Computed values

Calculations on RaHgSe2 (Amm2, no. 38) with a Pourbaix diagram (r2SCAN+rVV10, with tabulated energies of ions and oxides) yield a highest atomic fraction in aqueous or gaseous species (excluding O and H atoms) at pH 7 over the potential range −0.7 to 0.7 V of 75 %, a volume of oxygen-bearing solid products relative to the original volume at the maximum Pourbaix decomposition energy (pH 7, −0.7 to 0.7 V) of 0.0 and a largest thermodynamic driving force for aqueous decomposition at pH 7 over the −0.7 to 0.7 V potential window of 0.60 eV/atom. With spin-polarised G₀W₀@r2SCAN, we obtain for MnSO4 (I-42m) (start: r²SCAN) an energy of the lowest unoccupied d state above the CBM (G0W0 from r2SCAN) of 0.28 eV. With r²SCAN, we obtain for Sm7Hg6Si2 (Cmmm, no. 65) (remark: 4f moments left out; the magnetic order is undecided) a total magnetic moment per atom of 0.08 μB per atom. Calculations on CeNiGe (Pnma, no. 62) with r²SCAN yield a total magnetic moment per atom of 0.00 μB per atom. With GGA-PBE, we obtain for TbOH (F-43m, no. 216) a K0 of 126 GPa. Calculations on GdPt5 (P6/mmm, no. 191) with r²SCAN yield a K0 of 205 GPa. With r2SCAN+U, we obtain for Rb2CrVF6 (I4/mmm) a theoretical density of 4.29 g/cm^3. With r²SCAN, we obtain for KNaFeO(PO4) (Pbcm, no. 57) a largest site-resolved magnetic moment of 3.53 Bohr magnetons, a μ0M of 0.00 T and a FM stabilisation energy against the most favourable competing order of -336 meV per magnetic atom.